DFT results

Q: What does AM05+SOC give for ordered Sn0.5Ge2.5C (space group R3m)?
A: The computed band-gap energy is 0.00 eV.

Q: What does r2SCAN give for KTl2NbSe4 (space group I-42m)?
A: The hole conductivity effective mass (directional harmonic mean) is 0.552 m_0.

Task: estimate the PBEsol result for GaVO4 (space group I-4).
Answer: formation energy from the elements -2.19 eV/atom

Task: estimate the PBEsol result for FeSeS (space group Pmn21) (sheared by +0.75% between the [010] and [001] axes) (remark: without LO-TO splitting).
Answer: highest optical phonon frequency at Γ 426 cm-1

Task: estimate the r2SCAN result for Cd3ZnS4 (space group Amm2).
Answer: computed lowest direct band-gap energy E_dir 1.649 eV

Task: estimate the HSE03 result for WAlSe4 (space group Cmmm).
Answer: computed band-gap energy 0.00 eV

Q: What does PET-MAD-S 1.6 (machine-learned potential) give for WMo8 (space group I4/mmm) (+1.2% biaxial strain in the (100) plane)?
A: The E_strain is 4.844 meV/atom and the mean in-plane stress σ∥ (positive = tensile) is 4.126 GPa.

Q: What does r2SCAN give for WAl2 (space group Cmcm) (at 6 GPa)?
A: The computed band-gap energy is 0.00 eV.

Task: estimate the LDA result for RbVCl6 (space group R-3).
Answer: formation energy from the elements -1.53 eV/atom

Q: What does r²SCAN+D3(BJ)-ATM give for CaSnO3 (space group Cmcm) (-2% [100] uniaxial strain) (remark: without LO-TO splitting)?
A: The highest optical phonon frequency at Γ is 703 cm-1.

Task: estimate the DD-RSH-CAM+SOC result for Cs2BiOF5 (space group I4mm).
Answer: computed band-gap energy 7.39 eV

Task: estimate the rev-vdW-DF2 result for CeSnO4 (space group P4/mmm) (-4.5% biaxial strain in the (001) plane).
Answer: volume 12.0 Å3/atom

Q: What does r2SCAN give for Mg2Hg2TeSe3 (space group Cm)?
A: The me* is 0.12 m_0.

Q: What does r2SCAN give for GaO (space group Imm2)?
A: The computed band-gap energy is 2.09 eV.

Q: What does M06 give for GeBi4Te7 (space group P-3m1) (biaxially strained by -1% in the (0001) plane)?
A: The computed band-gap energy is 1.74 eV.
Experiment gives unstrained GeBi4Te7 (layered, alternating Bi2Te3 quintuple and GeBi2Te4 septuple layers, PbBi4Te7 type, P-3m1) a band gap of 0.17 eV (single crystal, 23 K, ARPES).

Task: estimate the LDA result for Sr2Ni2Si5Ge (space group Amm2) (remark: doubtful: it includes the strain energy of another functional's geometry).
Answer: energy relative to the composition-weighted average of SrNiSi3 and SrNiGe3 in their I4mm forms 2.440 meV/atom